Calculated properties

Crystal  Space group  System  expt.  Theory  Remark  Result
MgFeNi₂C  P4/mmm, tetragonal  -  -  PBEsol  -  average DOS within approximately ±0.2 eV of the Fermi level 0.509 states/eV per atom; spin polarisation of the electronic states near the Fermi level -15.09 %; max. atomic spin moment m_s 0.351 μB
AuMg₃Zn₂  Amm2, orthorhombic  -  -  PBEsol  without LO-TO splitting  highest-frequency Γ mode without LO–TO splitting 308 1/cm
HfZrCu  I4mm, tetragonal  -  -  PBEsol  -  mean ρ_0 × λ over crystal directions 15.87 10⁻¹⁶ Ω m²; basal-plane ρλ 14.16 10⁻¹⁶ Ω m²; c-axis resistivity scaling figure of merit (ρ_0λ) 20.92 10⁻¹⁶ Ω m²; Poisson's ratio ν_H in the Hill approximation 0.307; longitudinal wave speed c_L in a polycrystal 4.448 km/s; polycrystalline transverse sound velocity 2.348 km/s
Ni₃Zn₃Si  R3̄m, rhombohedral  -  -  vdW-DF-C09  -  ΔH_f -0.29 eV/atom
Zr₃N₂  R3̄m, rhombohedral  -2.4% axial strain in the [11̄00] direction  -  LDA  -  average DOS within approximately ±0.2 eV of the Fermi level 0.484 states/eV per atom
ordered InP₀.₂₅As₀.₇₅  Amm2, orthorhombic  -  -  r2SCAN  -  theoretical bandgap 0.28 eV
Ta2Nb2AsSb3  Pmm2  -  -  PET-OMat-S (machine-learned potential)  -  lowest optical phonon frequency at Γ (imaginary shown as negative) 49.41 1/cm
KMgPCl₆  P312, trigonal  -  -  vdW-DF3-opt1  -  V/N 26.0 Å^3/atom
β-cristobalite SiO₂  I4̄2d, tetragonal  +2% axial strain in the [110] direction  unstrained SiO2 (amorphous): refractive index = 1.46 (infrared); unstrained SiO2 (α-quartz, P3121): exciton binding energy = 0.6 eV (single crystal, approximate, absorption edge minus first exciton peak)  HSE06+BSE  -  binding energy of the first direct exciton 1.322 eV; refractive index n at 589 nm with electron-hole interaction 1.528
BNbO4  F-43m  -  BNbO4 (I41/amd): volume = 8.81 Å³/atom (diffraction)  HSE06  -  V/N 18.1 Å^3/atom
HfZnAl₂  I4/mmm, tetragonal  using the TaZnAl₂ cell parameters  -  rSCAN  -  average DOS within approximately ±0.2 eV of the Fermi level 0.578 states/eV per atom; mean magnitude of the group velocity on the Fermi surface 5.286 10⁵ m/s
CsBaHgSb  F-43m  -  -  r2SCAN  -  ΔH_f -0.73 eV/atom
Na₂YBiO₄  P2/m, monoclinic  -  -  PBEsol  -  direction-averaged hole mass m_h (harmonic mean) 1.008 m₀; G_H 46.43 GPa; VRH Young's modulus 116.9 GPa; Poisson's ratio ν_H in the Hill approximation 0.259; longitudinal wave speed c_L in a polycrystal 4.915 km/s
MgO₂  Pa3̄, cubic  -  -  r2SCAN+rVV10  -  V/N 9.3 Å^3/atom
LiHfRhGe  F4̄3m, cubic  -  -  r2SCAN  -  ΔH_f -0.79 eV/atom
Na3Sc2AlSb3H3  R3  -  -  r2SCAN  -  crystal density 3.425 g/cm^3; mean nearest-neighbour distance 2.157 Å; lattice parameter a 8.164 Å; c 13.96 Å; average nearest-neighbor distance at the 3-coordinate Na site 2.813 Å
Sc₃AlSi₂  Immm, orthorhombic  -  -  vdW-DF3-opt2  -  theoretical bandgap 0.00 eV
RuCu₄Al₅  P4/mmm, tetragonal  -  -  MACE-MPA-0 (machine-learned potential)  -  lowest optical phonon frequency at Γ (imaginary shown as negative) 70.29 1/cm
MnGaSi  I4/mmm, tetragonal  (001) biaxial strain, ε = +2%  -  SG4  -  V/N 13.5 Å^3/atom
KNaCdS2  P2/c  -  -  LDA  -  effective mass of electrons 0.29 m₀
D019 Fe₃Sn  P6₃/mmc, hexagonal  -  volume = 13.98 Å³/atom (diffraction)  HSE12  -  V/N 15.0 Å^3/atom
RbCdTlCl₆  P312, trigonal  using the CsCdTlCl₆ cell parameters  -  r2SCAN  -  theoretical bandgap 2.83 eV
ordered SnS₀.₂Se₀.₆Te₀.₂  R3m, rhombohedral  -0.75% axial strain in the [0001] direction  -  HSE06  -  elastic strain energy 0.189 meV per atom; uniaxial tensile stress (negative in compression) -0.156 GPa
ordered Mg₀.₆Cd₀.₄O  Immm, orthorhombic  using the Mg₃Zn₂O₅ cell parameters  -  HSE06  -  theoretical bandgap 3.41 eV